DFT results

delta-MoN (space group P63mc), neutral carbon in an interstitial position (C_i), cell size N_atoms = 32
functional: PBE
mean density of states in a window of roughly ±0.4 eV centred on EF: 0.424 states/eV per atom

WC-type MoP, (11-20) face, film thickness 4.8 Å
functional: PBE
work function φ: 4.78 eV

Ca2SiCO6 (space group R32), Na substituting for Ca, 12.5% Na
functional: PBE
cell parameter a: 5.291 Å
c-axis lattice parameter: 17.06 Å
average bond length at the dopant site (6 nearest neighbors): 2.491 Å
lattice volume change on a per-atom basis: 1.493 %

CoNi3Si4 (space group Pm), aluminum substitutional on cobalt (Al_Co), ε_biaxial = +2%, strain plane (100) in the ordered-cell basis, doping level 1/4
functional: PBEsol
ΔE_sub: 2.13 eV

HfWTe8 (space group P422), (110) face, film thickness 18.7 Å
functional: PBE
E_surf: 0.15 J/m²

LiCl (space group P63mc)
functional: PBE
mean atomic volume: 21.1 Å^3/atom
lab value: LiCl (Fm-3m): volume 17.00 Å³/atom (diffraction)

Ga2Al3P2As3 (space group Cm), (010) surface, 4.0 Å film
functional: PBEsol
E_surf: 0.67 J/m²

FeCo2Ni (space group P4/mmm), (110) face, film thickness 3.5 Å
functional: PBEsol
mean nearest-neighbor separation: 2.340 Å
extent of the slab's atomic coordinates along the surface normal: 1.917 Å
minimum nearest-neighbour distance: 2.284 Å